First-principles data

cubic Laves phase Al$_2$La (Fd$\bar{3}$m, no. 227); DFT-r2SCAN; enthalpy of formation -0.54 eV/atom [lab value: formation enthalpy -36 kcal/mol, or -0.52 eV/atom (298 K)]
trigonal InNbHfC (P$\bar{3}$m1, no. 164); DFT-r2SCAN; enthalpy of formation -0.67 eV/atom
Ti6Ge5 (Ibam); DFT-r2SCAN; enthalpy of formation -0.71 eV/atom [lab value: formation enthalpy -772 kJ/mol (give or take 0.052, by the third law with an estimated entropy, at 298 K, by Knudsen effusion mass spectrometry)]
cubic GeV$_4$Se$_4$S$_4$ (F$\bar{4}$3m, no. 216); DFT-r2SCAN; enthalpy of formation -0.96 eV/atom
tetragonal VCaO$_2$ (I4$_1$/amd, no. 141); r2SCAN+U; enthalpy of formation -2.67 eV/atom
monoclinic Lu$_2$CaTe$_4$ (P2/m, no. 10); r2SCAN+rVV10; enthalpy of formation -1.65 eV/atom
rhombohedral ThLuSe$_2$ (R$\bar{3}$m, no. 166); DFT-r2SCAN; enthalpy of formation -1.76 eV/atom
Zn2SnSiP4 (I-4); DFT-HSE06; enthalpy of formation -0.32 eV/atom
tetragonal Co$_3$Fe$_2$Mn (P4/mmm, no. 123); DFT-PBEsol; enthalpy of formation 0.01 eV/atom
CsCl-type CoSi (Pm-3m); DFT-r2SCAN; enthalpy of formation -0.33 eV/atom [lab value: CoSi (P213): formation enthalpy -100 kJ/mol (298 K)]
orthorhombic FeLi$_2$RbO$_3$ (Cmcm, no. 63); r2SCAN+U; enthalpy of formation -1.78 eV/atom
Ti2CS (P63/mmc); DFT-r2SCAN; enthalpy of formation -1.43 eV/atom
MnCoAl2 (P4/mmm); DFT-r2SCAN; enthalpy of formation -0.41 eV/atom
monoclinic ZrHf$_3$N (Pm, no. 6); DFT-r2SCAN; enthalpy of formation -0.83 eV/atom
trigonal Zn$_2$Ir$_3$Si (P$\bar{3}$m1, no. 164); DFT-r2SCAN; enthalpy of formation -0.45 eV/atom
monoclinic InLiAs$_2$O$_7$ (C2, no. 5); DFT-r2SCAN; enthalpy of formation -1.65 eV/atom